Calculated properties

- cubic Cu2S [F-43m], on the lattice of Cu2Se: PBE (remark: doubtful) DOS within ~0.2 eV of EF 0.104 states/eV per atom
- stannite Cu2GeSe4Zn [I-42m]: PBEsol volumetric mass density 5.636 g/cm^3, mean nearest-neighbor separation 2.386 Å, unit cell dimension a 5.558 Å, c-axis lattice parameter 11.08 Å, ⟨dNN⟩ (Se site, 4-fold coordination) 2.405 Å; vs experimental value: density 5.5 g/cm³ (tetragonal stannite, observed), a = 5.61, c = 11.047 Å (stannite, 300 K)
- fcc Nb: MEAM (force field) mean atomic volume 18 Å^3/atom; vs experimental value: Nb (Im-3m): volume 17.98 Å³/atom (diffraction)
- CdCl2 [R-3m]: PET-OMAD-S+D3(BJ) (machine-learned potential) K0 26 GPa